First-principles data

According to r2SCAN+rVV10, RaPb2S3 (Immm) has a V/N of 29.3 Å3/atom.
According to r2SCAN+U, Ba4PuNb3O12 (Im-3m) has an average Bader volume per Ba atom of 22.6 Å³, an average Bader volume per Pu atom of 16.1 Å³, an average Bader volume per Nb atom of 9.9 Å³ and an average Bader volume per O atom of 13.4 Å³.
According to DFT-r2SCAN, intermetallic Sr3Ca2Rh2 (C2/m) has a 4d-projected local density of states at the Fermi level per eV per strontium atom of 0.47, a 3d-projected local density of states at the Fermi level per eV per calcium atom of 0.29 and a 4d-projected local density of states at the Fermi level per eV per rhodium atom of 0.23.
According to DFT-r2SCAN, americium (Am) (Fm-3m) has a V/N of 33.7 Å3/atom. Measurements on it find a volume of 29.30 Å³/atom (diffraction).